Computed values

Within r²SCAN, ScZr2Bi (Cmcm) is found to have a net magnetic moment μ of 0.00 Bohr magnetons per atom.

tetragonal Ag6BaGe2 (P4/mmm, #123) was studied in r2SCAN+rVV10, where its net magnetic moment μ equals 0.00 Bohr magnetons per atom.

When MnAsO4 (P21/c) is measured, the volume is 11.89 Å³/atom (293 K, diffraction). monoclinic MnAsO4 (manganese(III) arsenate) (P21/c, #14) was studied in r2SCAN+U, where its V/N equals 12.0 Å3/atom.

wurtzite MgTe (P63mc) was studied in r²SCAN, where its r2SCAN electronic dielectric constant equals 4.99.

Within r²SCAN, CeIr2P2 (P4/nmm) is found to have a bulk modulus K of 189 GPa.

monoclinic C3Cr2Dy2 (C2/m, #12) was studied in r²SCAN, where its bulk modulus K equals 157 GPa.

the orthorhombic BPdRh (331) surface (Fdd2, #43) was studied in r²SCAN, where its surface energy equals 1.98 J m-2.

Within r2SCAN+U, monoclinic BaMnO8V2 (C2/m, #12) is found to have a ΔEf of -2.50 eV atom⁻¹.

rhombohedral NOZr3 (R-3, #148) was studied in r²SCAN, where its bulk modulus K equals 195 GPa.

Within r²SCAN, Hg2BeTe3 (Cc) (temperature: 300) is found to have a largest eigenvalue of κ_lat (r2SCAN, phonon BTE, T = 300 K) of 0.77 W m⁻¹ K⁻¹, an isotopically pure average lattice thermal conductivity at 300 K (r2SCAN, BTE) of 0.72 W m⁻¹ K⁻¹, a Γ_4ph/Γ_total of heat-carrying phonons at 300 K (r2SCAN, BTE) of 27.6 %, a phonon MFP at 50% of cumulative κL at 300 K from the Boltzmann transport equation with r2SCAN of 58.9 nm, a lattice contribution to the thermal conductivity along a at 300 K (Boltzmann transport, r2SCAN functional) of 0.74 W m⁻¹ K⁻¹ and a κ_lat,b (300 K, BTE, r2SCAN) of 0.64 W m⁻¹ K⁻¹.

Within r²SCAN, the orthorhombic Co2Mn3O8 (001) surface (Pmn21, #31) (remark: may be polar) is found to have a surface energy of 0.87 J m-2.

Within r2SCAN+rVV10, rhombohedral ordered ZnSe0.8S0.2 (R3m, #160) is found to have a bulk modulus K of 70 GPa.